| formula | symmetry | theory | V/N [Å³/atom] | observed |
|---|---|---|---|---|
| Sc2HfCu4Si4 | Immm, #71 | r2SCAN | 14.7 | - |
| Sc4InGaN2 | P-6m2, #187 | r2SCAN | 16.4 | - |
| Ca2RuAl3 | R-3m | r2SCAN | 19.6 | - |
| YRh6Ge3Si | P-6m2, #187 | r2SCAN | 15.1 | - |
| SrCu4TiO(PO4)4 | P4212 | r2SCAN+U | 11.8 | volume = 11.76 Å³/atom (296 K, diffraction) |
| Sr2TeS | R-3m, #166 | r2SCAN+rVV10 | 31.8 | - |
| WNiPd4 | C2/c, #15 | r2SCAN | 14.2 | - |
| TaMo2Se6 | C2/m, #12 | r2SCAN+rVV10 | 21.9 | - |
| ScHf2AlC | P4/mmm, #123 | r2SCAN | 17.7 | - |
| Ni6ZnGa | P4/mmm, #123 | r2SCAN | 11.1 | - |
| Sc6Rh5In | Immm, #71 | r2SCAN | 17.5 | - |
| Zr5Sn3B | P63/mcm | r2SCAN | 20.5 | - |